Computed values

Q: What does rVV10 give for rhombohedral Cs₄PbBr₆?
A: The lattice constant a is 13.618 Å and the lattice constant c is 17.283 Å.
When it is measured, a = 13.73, c = 17.32 Å (trigonal, hexagonal setting, powder X-ray diffraction).

Task: estimate the vdW-DF2 result for LuN [Fm-3m].
Answer: lattice constant a 4.855 Å
As measured, it has a = 4.753 Å (NaCl type).

Q: What does r²SCAN give for zinc-blende SiC?
A: The lattice constant a is 4.355 Å.
Experiment gives SiC (F-43m) a = 4.359 Å (β (fcc)).

Task: estimate the MS2 result for CuFeS₂ [I-42d].
Answer: lattice constant a 5.262 Å and lattice constant c 10.361 Å
Measurements on it find a = 5.29, c = 10.422 Å (chalcopyrite, tetragonal, 300 K, powder neutron diffraction).